Simulation summary

Task: estimate the vdW-DF2 result for RbKNaCuF6 (F-43m).
Answer: volume 15 Å³/atom

Q: What does vdW-DF2 give for CaMg3B16 (Pm)?
A: The volume is 9 Å³/atom.

Q: What does r2SCAN+SOC give for BaPdIn (P213)?
A: The volume is 31 Å³/atom.

Task: estimate the DFT-PBEsol result for Ta2Ru5Rh (Amm2).
Answer: volume 14 Å³/atom

Q: What does DFT-PBEsol give for Sr12Si3GeO4 (Pm)?
A: The volume is 25 Å³/atom.

Q: What does vdW-DF-cx give for CsVN2 (Fd-3m)?
A: The volume is 18 Å³/atom.

Task: estimate the DFT-r2SCAN result for Nb3Au (P4/mmm).
Answer: volume 18 Å³/atom
In experiments on Nb3Au (Pm-3n), the volume is 17.73 Å³/atom (diffraction).

Task: estimate the DFT-PBEsol result for TiTaVNbO8 (Pmm2).
Answer: volume 18 Å³/atom

Q: What does GAM give for Sr2RhAuN (P4/mmm)?
A: The volume is 24 Å³/atom.

Task: estimate the MACE-MPA-0 (machine-learned potential) result for Sc4Pt2CuZn (R-3m).
Answer: volume 18 Å³/atom

Task: estimate the MACE-MPA-0 (machine-learned potential) result for CdHfO3 (R-3).
Answer: volume 14 Å³/atom

Task: estimate the DFT-r2SCAN result for Sr2Cu2SSeF2 (P4mm).
Answer: volume 18 Å³/atom